When Zn$_{2}$InPN$_{4}$ (space group I-4) is calculated with PET-OMAD-S (machine-learned potential), the volume is 11.5 Å³ per atom.

When NaBC (space group P-6m2) is calculated with DFT-LDA, the volume is 9.2 Å³ per atom.

When Cd2SeTe (space group I-42d) (at 1 GPa) is calculated with r²SCAN, the volume is 31.2 Å³ per atom.

When TaIr$_{2}$Au (space group Immm) is calculated with r²SCAN, the volume is 15.6 Å³ per atom.

We ran GGA-PBEsol on BaSr$_{3}$Bi$_{2}$O (space group Immm) and found that its volume is 32.3 Å³ per atom.

When lanthanum sulfide (La$_{2}$S$_{3}$) (space group C2/c) is calculated with PET-OMat-S+D3(BJ) (machine-learned potential), the volume is 30.2 Å³ per atom. When La2S3 (Pnma) is measured, the volume is 25.78 Å³/atom (diffraction).

We ran r²SCAN on Ba2Al4Si3Sn (space group P-4m2) and found that its volume is 23.3 Å³ per atom.

When Sr$_{8}$RuIr$_{3}$ (space group Pm-3m) is calculated with DFT-LDA, the volume is 28.6 Å³ per atom.